Compound  Symmetry  System  Theory  Remark  Result  observed
ordered Sn0.5Ge0.5O2  P321  -  DFT-PBEsol  -  mean electron mass 0.42 m_e  -
ordered Si0.125Ge0.875  P3m1  under uniaxial strain of -4.5% in the [0001] direction  DFT-PBEsol  doubtful  energy relative to the unstrained cell 20.74 meV/atom  -
Cr3VMn2O8  C2/m  -  DFT-r2SCAN  -  largest spin moment on one atom 4.440 μB  -
strontium tin oxide  R-3  -  MACE-MPA-0 (machine-learned potential)  -  volume 15.2 Å³/atom  SrSnO3 (Pnma): volume 13.13 Å³/atom (diffraction)
WRuO5  Amm2  strained +2.25% in shear between [010] and [001]  DFT-PBEsol  -  density of states within about 0.2 eV of the Fermi level 0.245 states/eV per atom; energy relative to the unstrained cell 0.620 meV/atom; shear stress 0.679 GPa  -
Bi2Rb3  C2/c  -  DFT-r2SCAN  doubtful: it includes the strain energy of another functional's geometry  energy of formation -0.46 eV/atom  -
ordered Mg0.25Zn0.75O  P3m1  -  HSE06@PBE  -  calculated smallest direct gap 2.997 eV  Mg0.25Zn0.75O (alloy, wurtzite, P63mc): band gap 3.8 eV (film, 300 K, optical absorption)
Cd2AsCl  P3m1  +2% biaxial strain parallel to (0001)  B3LYP  -  calculated band gap 0.00 eV  -
Ba2PNbO6  P4/mmm  -  MACE-MPA-0 (machine-learned potential)  doubtful: it relaxed to a cell whose proportions differ from the given one's by over 8%; without LO-TO splitting  top optical phonon 592 cm-1  -
tungsten(VI) sulfide  P4/nmm  -  HSE03  -  calculated band gap 0.00 eV  -
PtZrGe  F-43m  -  DFT-PBEsol  -  bulk modulus 160 GPa  -
Na2CoGaO4  C2/m  +2.4% uniaxial strain along [010], other dimensions held  DFT-PBEsol  -  lowest optical phonon at the zone centre (negative if imaginary) 168.6 cm⁻¹  -